Within HSE06@PBE, a freestanding sheet of ordered InSe0.5S0.5 (R3m, rhombohedral) (1-layer) is found to have a computed E_gap of 2.51 eV.

Within PBE, the (110) surface of Ni3Cu2Al5 (P4/mmm) (4.1 Å film) is found to have a computed E_gap of 0.00 eV.

Within LDA, ordered Ge1.5Si1.5N4 (Pm, monoclinic) is found to have a computed E_gap of 3.87 eV.

Within rev-vdW-DF2, the (111) surface of cubic SrF2 (Fm-3m) (6.8 Å film) is found to have a computed E_gap of 6.10 eV.

Within PBE, a (001) film of TiC (about 11 Å thick) is found to have a computed E_gap of 0.00 eV.

AlInGa2Zn2O8 (C2/m) was studied in PBE0, where its computed E_gap equals 4.70 eV.

the (100) SnSi2Ge3 surface (I-4m2, tetragonal) (d_slab = 6.1 Å, hydrogen termination) was studied in PBE, where its computed E_gap equals 1.03 eV.

Within PBE0@PBE, a freestanding sheet of beta-gallium(II) selenide (P6_3/mmc, hexagonal) (2 monolayers) is found to have a computed E_gap of 2.95 eV. In experiments on GaSe (P63/mmc), the band gap is 2.3 eV (film, 3 layers, 77 K, scanning tunnelling spectroscopy).

zirconium molybdate (P-3m1, trigonal) was studied in GW (G0W0 from PBE), where its computed E_gap equals 4.94 eV.

the (001) rock-salt cadmium(II) oxide surface (11.8 Å thin film) was studied in HSE06, where its computed E_gap equals 0.98 eV. In the lab, bulk CdO (Fm-3m) shows an optical gap of 2.1 eV (mostly optical gaps, may exceed electronic gap).

Within HSE06, BiSbSeTe2 (C2/m) (remark: doubtful: the gap is so narrow that the bands may be crossed or inverted) is found to have a computed E_gap of 0.07 eV.

Within r2SCAN, the (110) surface of TaW (Cmme) (5.2 Å film) is found to have a computed E_gap of 0.00 eV.

Within HSE06@PBE, Sr2HfSiO6 (Fm-3m, cubic) is found to have a computed E_gap of 6.20 eV.

Within r2SCAN, ilmenite-type magnesium metagermanate (R-3, rhombohedral) is found to have a computed E_gap of 4.86 eV. Experiment gives MgGeO3 (Pbca) an optical gap of 5.68 eV (polycrystal, 295 K, diffuse reflectance).

Within HSE06, a sheet of ScInSe3 (P3m1) (2 layers) is found to have a computed E_gap of 0.00 eV.

Be2PI (R3m, rhombohedral) was studied in HSE06, where its computed E_gap equals 1.90 eV.